First-principles data

formula	symmetry	method	result	experimental value
CuMnSnS4	#74	r²SCAN	density of states at the Fermi energy 0.29 per eV per atom	-
Zr3Co3Ga	#63	r²SCAN	theoretical band-gap energy 0.00 eV	-
kawazulite (Bi2Te2Se)	-	HSE	theoretical minimum vertical gap between the valence and conduction bands 0.71 eV; bandgap calculated with spin–orbit coupling (SOC) 0.25 eV; theoretical lowest direct bandgap including spin-orbit interaction 0.25 eV	band gap 0.3 eV, band gap 0.3 eV (kawazulite, rhombohedral tetradymite-type, single crystal, 295 K, infrared reflectance with Kramers-Kronig analysis)
AgIrS2	R-3m	r²SCAN	mean atomic volume 19.6 A^3/atom	-
Li3CuO2	#72	r2SCAN shifted to the HSE06 gap	a-axis refractive index at 589 nm 1.97; real part of the refractive index for E ∥ b at 589 nm 1.97; refractive index for 589 nm light polarised parallel to the c-axis 2.17	-
BaRh2Al9	P6/mmm	r²SCAN	bulk modulus B 89 GPa	-
Fe3AlC	#166	r²SCAN	average Bader volume per Fe atom 12.3 Å³; average Bader volume per Al atom 9.8 Å³; average Bader volume per C atom 8.8 Å³	-
Rh6In2Sn3B2	P-62m	r²SCAN	main component V_zz of the EFG tensor at Rh -6.93 ×10²¹ V/m²; EFG asymmetry parameter η at the Rh site 0.61; main component V_zz of the EFG tensor at In 9.73 ×10²¹ V/m²; EFG asymmetry parameter η at the In site 0.00; magnitude of the In quadrupole coupling constant 182 MHz; highest nuclear quadrupole resonance frequency of indium 30.3 MHz	-
ZnMnTi2O6	#146	r2SCAN+U	elastic shear modulus 65.4 GPa; tensile modulus 175 GPa; Poisson ratio 0.34; theoretical density 4.88 g/cm³; bulk modulus B 179 GPa; elastic anisotropy index Aᵁ 1.0	-
Y2PoO2	#139	r2SCAN shifted to the HSE06 gap + spin-orbit coupling	theoretical blueshift of the absorption onset from the bandgap 0.70 eV; direct absorption edge (α = 10 μm⁻¹) 2.74 eV; α at 589 nm (direct transitions only) 4.9 per μm; ideal solar conversion efficiency of a 0.5 micron thick PV cell without phonon-assisted absorption 14.0 %	-
C16H16N2O4Zn	#13	r2SCAN+rVV10 shifted to the HSE06 gap	direct absorption edge (α = 1 μm⁻¹) 3.70 eV; theoretical blueshift of the absorption onset from the bandgap 0.10 eV; direct absorption edge (α = 10 μm⁻¹) 3.99 eV; α at 589 nm (direct transitions only) 0.00 per μm; ideal solar conversion efficiency of a 0.5 micron thick PV cell without phonon-assisted absorption 0.4 %	-
Sc2TaCo3	#65	r²SCAN	heat of formation -0.30 eV/atom	-